Computed values

Ge5SiN8 in F-43m, +3% biaxial strain in the (111) plane, other dimensions held by PET-MAD-S 1.6 (machine-learned potential) -> strain energy 32.99 meV per atom, average of the two in-plane principal stresses (tension taken as positive) 17.11 GPa
Sn2SbS2Br3 in Cmc21 by LDA -> computed minimum direct band gap 0.754 eV
Na2HgO2 in I4/mmm, +1.2% shear strain between [100] and [001] by PET-OMat-S (machine-learned potential) -> softest optical mode frequency at q = 0 (negative if unstable) 113.0 cm^-1
TiGeO4 in Cmmm, at 5 GPa by MACE-MPA-0 (machine-learned potential) -> Voigt–Reuss–Hill shear modulus 115.0 GPa, aggregate Young's modulus Y (VRH) 293.0 GPa
FePtGe2 in P21, +2.4% biaxial strain in the (001) plane, other dimensions held by PET-OMat-S (machine-learned potential) -> strain energy 11.49 meV per atom, average of the two in-plane principal stresses (tension taken as positive) 4.787 GPa
L12 Pt3Ni by rSCAN (remark: doubtful) -> Fermi velocity averaged over the Fermi surface 3.279 10⁵ m/s
Au2PbPSb in Amm2 by PBEsol -> N(E) within ~0.2 eV of E_F 0.357 states/eV per atom
V2H in I41/amd, -2% biaxial strain in the (100) plane by PET-MAD-S 1.6 (machine-learned potential) -> mean atomic volume 9 Å³/atom
In3Cu5O4 in C2, +2.25% biaxial strain in the (100) plane, other dimensions held by PBE -> average nearest-neighbour interatomic distance 1.991 Å, shortest Cu–neighbor distance in the first coordination shell 1.845 Å, distance from Cu to its farthest first-shell neighbor 1.862 Å
rock salt ZrN by PBE -> N(E) within ~0.2 eV of E_F 0.339 states/eV per atom, Fermi velocity averaged over the Fermi surface 10.06 10⁵ m/s, Voigt–Reuss–Hill shear modulus 150.8 GPa, aggregate Young's modulus Y (VRH) 376.7 GPa, C11 533.9 GPa, C12 108.4 GPa; vs lab value: shear modulus = 153 GPa (rock salt, average shear modulus), Young's modulus = 510 GPa (fcc), C11 = 471 GPa (295 K, neutron scattering), C12 = 88 GPa (295 K, neutron scattering)
CeNi2B2C in I4/mmm by rSCAN -> N(E) within ~0.2 eV of E_F 0.896 states/eV per atom
AuHO in Aem2, -2.4% biaxial strain in the (100) plane by PBE+D3(BJ) -> lattice constant c 5.554 Å, theoretical density 9.631 g cm⁻³, average nearest-neighbour interatomic distance 1.364 Å, shortest H–neighbor distance in the first coordination shell 0.988 Å, distance from H to its farthest first-shell neighbor 0.988 Å